At the DFT-r2SCAN level, monoclinic Zn2Ge3O8 in No. 12 shows a shear modulus of 63 GPa and a Young's modulus of 167 GPa. According to AMSET without the carriers' screening of phonons (r²SCAN's bands fitted to HSE06's, with spin-orbit coupling), hexagonal ScGaO3 in No. 185 has a mobility of electrons at 900 K by AMSET of 10 cm²/(V s), a peak power factor with electrons at 900 K by AMSET of 2.5 μW/(cm K²), a Seebeck coefficient with 10¹⁹ electrons per cm³ at 900 K by AMSET of -299 μV/K, a peak figure of merit with electrons at 900 K for an assumed lattice of 0.18, a mobility of electrons at 900 K by AMSET along the second-best axis of 11 cm²/(V s) and a rate at which polar phonons scatter electrons in the pure crystal at 900 K of 356.0 per ps. According to DFT-r2SCAN, Ti2Be2Ga in P4/mbm has a volume of 12.9 Å³ per atom. When NiAs3 (Im-3) is measured, the density is 6.43 g/cm³ (skutterudite). At the DFT-r2SCAN level, nickelskutterudite (NiAs3) in No. 204 shows a density of 6.50 g/cm³, an energy above competing phases of 17 meV/atom, a cohesive energy of 3.50 eV/atom and a states at Fermi level of 0.59 per eV per atom. According to DFT-PBEsol, rhombohedral Y2Ni3Ir(11-23) in No. 166 (treated as non-magnetic) has a work function of 3.67 eV. According to anisotropic Eliashberg theory in r²SCAN, orthorhombic ScCu2 in No. 74 has a superconducting temperature by anisotropic Eliashberg theory in r2SCAN, with any correction for spin-orbit coupling of 1.4 K. Experiment gives Mg2Si (Fm-3m) a thermal conductivity of 7.9 W/(m K) (300 K). At the DFT-HSE06 level, Mg2Si in Fm-3m (temperature: 300) shows a lattice thermal conductivity in its best direction at 300 K by the Boltzmann equation in HSE06 of 11.63 W/(m K), a mean lattice thermal conductivity with one isotope of each element at 300 K by the Boltzmann equation in HSE06 of 12.48 W/(m K), a share of the heat-carrying phonons' scattering that is by four-phonon collisions at 300 K by the Boltzmann equation in HSE06 of 8.0 %, a free path beyond which half of the heat is carried at 300 K by the Boltzmann equation in HSE06 of 26.4 nm, a lattice thermal conductivity along a at 300 K by the Boltzmann equation in HSE06 of 11.63 W/(m K) and a lattice thermal conductivity along b at 300 K by the Boltzmann equation in HSE06 of 11.63 W/(m K). According to r²SCAN+rVV10, RbBaBr3 in R3c has a net magnetic moment of 0.00 μB per atom. At the DFT-r2SCAN level, orthorhombic SrCa2Ir in No. 62 shows a bulk modulus of 35 GPa. According to DFT-r2SCAN, Zr5CuBi3 in P63/mcm has a width of the hyperbolic range of photon energy of 0.00 eV, a chroma C* of 5, a lightness L* of 75.5, a redness a* of 0.00, a yellowness b* of 5 and a least plasma energy over polarisations of 2.11 eV. According to DFT-r2SCAN, hexagonal Zr6CoAs2 in No. 189 has a net magnetic moment of 0.00 μB per atom. According to DFT-r2SCAN, Mo3S4 in R-3 has a shear modulus of 29 GPa and a Young's modulus of 76 GPa.